{"compound": "cubic CoZrF6", "space_group": "Fm-3m", "method": "r²SCAN", "V/N [Å³/atom]": 16.3, "experiment": "volume = 15.93 Å³/atom (diffraction)"}
{"compound": "orthorhombic YInGaN3", "space_group": "No. 44", "method": "PET-MAD-S 1.6 (machine-learned potential)", "remark": "without LO-TO splitting", "highest optical phonon frequency at Γ [cm^-1]": 590}
{"compound": "HfSnTe2Se2", "system": "sheet", "method": "PBEsol", "remark": "doubtful", "E_vac − EF [eV]": 5.35}
{"compound": "rhombohedral ordered MgS0.5Te0.5", "space_group": "No. 166", "method": "PBE", "ΔEf [eV per atom]": -1.04}
{"compound": "rhombohedral Ta3MoO6", "space_group": "No. 146", "method": "r2SCAN+rVV10", "remark": "doubtful: it includes the strain energy of another functional's geometry", "ΔEf [eV per atom]": -2.24}
{"compound": "monoclinic Nb2PAsS6", "space_group": "No. 8", "method": "PBE+D3(BJ)", "computed band gap Eg [eV]": 0.00}
{"compound": "tetragonal BaTiO3", "space_group": "P4mm", "system": "-2% uniaxial strain along [100]", "method": "SevenNet-l3i5 (machine-learned potential)", "V/N [Å³/atom]": 13.4, "experiment": "unstrained BaTiO3 (P4mm): volume = 12.86 Å³/atom (diffraction)"}
{"compound": "trigonal LaScAl2O6", "space_group": "No. 164", "method": "MACE-MPA-0 (machine-learned potential)", "incompressibility [GPa]": 154}
{"compound": "ordered W0.5Mo0.5S2", "system": "sheet", "method": "LDA", "electron affinity (EA) [eV]": 4.19}
{"compound": "trigonal ordered Ga0.5In0.5N", "space_group": "No. 156", "method": "PBEsol", "remark": "doubtful: it includes the strain energy of another functional's geometry", "ΔEf [eV per atom]": -0.36}
{"compound": "Sc2Ge2Se2S3", "space_group": "P3m1", "system": "+1% biaxial strain in the (0001) plane, other dimensions held", "method": "LDA", "strain energy per atom [meV atom⁻¹]": 1.890, "average in-plane stress (σxx + σyy)/2 (tensile > 0) [GPa]": 1.453}
{"compound": "orthorhombic NbTi3O8", "space_group": "No. 21", "system": "(001)-plane biaxial strain: +1%", "method": "PBEsol", "total magnetic moment per atom [μB/atom]": 0.00}
{"compound": "rhombohedral MgSnN2", "space_group": "No. 160", "system": "+2% [0001] uniaxial strain", "method": "PBE", "strain energy per atom [meV atom⁻¹]": 3.446, "tension-positive uniaxial stress [GPa]": 3.878}
{"compound": "In2TeSe", "space_group": "Cm", "system": "-0.8% uniaxial strain along [100]", "method": "PBE+D3(BJ)", "remark": "doubtful: the gap is so narrow that the bands may be inverted", "electron band mass [m_0]": 0.06}
{"compound": "trigonal Sn3C3Si2", "space_group": "No. 156", "method": "SevenNet-l3i5 (machine-learned potential)", "remark": "without LO-TO splitting", "highest optical phonon frequency at Γ [cm^-1]": 1153}
{"compound": "tetragonal Sr2RuSnO6", "space_group": "No. 87", "system": "+2.4% [100] uniaxial strain", "method": "MACE-MPA-0 (machine-learned potential)", "remark": "not the ground state", "V/N [Å³/atom]": 13.4}
{"compound": "orthorhombic RuNbO4", "space_group": "No. 65", "method": "rSCAN", "DOS near EF (about ±0.2 eV) [states/eV per atom]": 0.539, "spin polarisation in the vicinity of the Fermi level [%]": -67.14, "largest local spin magnetic moment μ_spin [μB]": 0.856}
{"compound": "LiInS2", "space_group": "P3m1", "method": "HSE06", "computed band gap Eg [eV]": 1.55, "experiment": "LiInS2 (Pna21): band gap = 3.56 eV (295 K, optical transmittance)"}
{"compound": "hexagonal SiO2", "space_group": "No. 182", "system": "biaxially strained by +1.5% in the (11-20) plane, cell otherwise fixed", "method": "r²SCAN", "electron band mass [m_0]": 0.57, "experiment": "SiO2 (amorphous): electron mass = 0.5 m_e (film, tunnelling effective mass, thermally grown thin oxide, Fowler-Nordheim tunnelling)"}
{"compound": "W3MoTe8", "space_group": "P-6m2", "method": "r2SCAN+rVV10", "V/N [Å³/atom]": 25.7}
{"compound": "LuNi2Si2", "space_group": "I4/mmm", "system": "-1% biaxial strain in the (001) plane", "method": "r²SCAN", "computed band gap Eg [eV]": 0.00}
{"compound": "D022 TaAl3", "system": "-2% [110] uniaxial strain", "method": "PBEsol", "remark": "without LO-TO splitting", "highest optical phonon frequency at Γ [cm^-1]": 393}
{"compound": "orthorhombic TiMo3N2", "space_group": "No. 44", "method": "r²SCAN", "ΔEf [eV per atom]": -0.69}
{"compound": "hexagonal ordered Sn0.5Si0.5C", "space_group": "No. 186", "system": "under uniaxial strain of -1.5% in the [0001] direction, other dimensions fixed", "method": "PBEsol", "remark": "doubtful: it includes the strain energy of another functional's geometry", "strain energy per atom [meV atom⁻¹]": 0.350}
{"compound": "trigonal MoRu2Co3", "space_group": "No. 156", "method": "MACE-MPA-0 (machine-learned potential)", "GH [GPa]": 95.69, "Hill Young's modulus EH [GPa]": 252.8, "c11 [GPa]": 385.6, "c12 [GPa]": 197.7, "c13 [GPa]": 141.6, "c33 [GPa]": 387.5}
{"compound": "Ge3Si3N8", "space_group": "P31c", "method": "GLLB-SC", "computed band gap Eg [eV]": 5.56}
{"compound": "orthorhombic ordered In0.5Ga0.5Te", "space_group": "No. 23", "method": "PBE", "V/N [Å³/atom]": 31.2}
{"compound": "tetragonal Pt5CdAs", "space_group": "No. 123", "system": "constrained to the Pt5InAs lattice", "method": "LDA", "DOS near EF (about ±0.2 eV) [states/eV per atom]": 0.517}
{"compound": "SnC", "space_group": "Cm", "method": "PBE", "ΔEf [eV per atom]": 0.86}
{"compound": "monoclinic K2LiCo3F12", "space_group": "No. 12", "method": "PBE+U", "V/N [Å³/atom]": 14.8}
{"compound": "YAlN2", "space_group": "P4/mmm", "method": "PBEsol", "θD from the mean sound velocity [K]": 760.1}
{"compound": "IrO2", "space_group": "P42/mnm", "method": "PBEsol", "V/N [Å³/atom]": 10.6, "experiment": "volume = 10.68 Å³/atom (diffraction)"}